Calculated properties

[HSE06+D3] tetragonal barium acetylide: formation enthalpy = 0.0 eV atom⁻¹ [experimental value: formation enthalpy -17.7 kcal/mol, or -0.256 eV/atom (298 K)]
[PBE] perovskite rubidium cobalt trifluoride (remark: the highest polar mode's): ωTO(Γ) = 326 1/cm
[B3LYP] YbIn₃ [No. 221]: cell volume per atom = 28 Å³/atom [experimental value: volume 24.51 Å³/atom (diffraction)]
[HSE06] rock-salt lead(II) selenide [No. 225]: formation enthalpy = -0.6 eV atom⁻¹ [experimental value: formation enthalpy -102.9 kJ/mol (298 K)]
[PBE+D3] rhombohedral chromium(III) bromide (remark: D3 may have made this false): calculated Eg (direct) = 1.49 eV [experimental value: optical gap 1.68 eV (4.2 K, optical absorption)]
[AM05] TbB4 [P4/mbm]: polycrystalline shear modulus G = 151 GPa, E (polycrystalline average) = 357 GPa, isotropic transverse contraction ratio = 0.183, elastic modulus C11 = 462 GPa, elastic modulus C12 = 84.2 GPa, elastic modulus C13 = 37.2 GPa
[revPBE+D3] SmScO3 [Pnma]: formation enthalpy = -3.5 eV atom⁻¹
[vdW-DF2] strontium chromate(VI) (SrCrO₄) [No. 14]: cell volume per atom = 15 Å³/atom [experimental value: volume 14.26 Å³/atom (diffraction)]
[PBE+D3] monazite-(Nd) (neodymium orthophosphate): bulk modulus B = 119 GPa [experimental value: bulk modulus 127 GPa (polycrystal)]
[PBE] YNiC₂ [No. 38]: formation enthalpy = -0.3 eV atom⁻¹
[HSE06] rock-salt hafnium mononitride [No. 225]: length of lattice vector a = 4.510 Å [experimental value: a = 4.525 Å]
[r²SCAN0] KTP-type RTA: static εr = 16
[r²SCAN+D3] wurtzite cadmium(II) sulfide [No. 186]: bulk modulus B = 63 GPa [experimental value: bulk modulus 62.7 GPa (greenockite, single crystal, 298 K, adiabatic)]
[r²SCAN] cobalt metatitanate (CoTiO₃) [No. 148]: spin moment per Co atom = 2.52 Bohr magnetons [experimental value: ordered moment 3.08 μB (ilmenite, for Co, 1.5 K, neutron powder diffraction)]
[r²SCAN+D3] LaOs₄Sb₁₂ [No. 204]: length of lattice vector a = 9.318 Å [experimental value: a = 9.303 Å (filled skutterudite)]
[CAM-B3LYP] zinc-blende GaP [F-43m], on the r2SCAN structure: calculated VBM–CBM gap = 4.9 eV [experimental value: band gap 2.24 eV (sphalerite, 298 K)]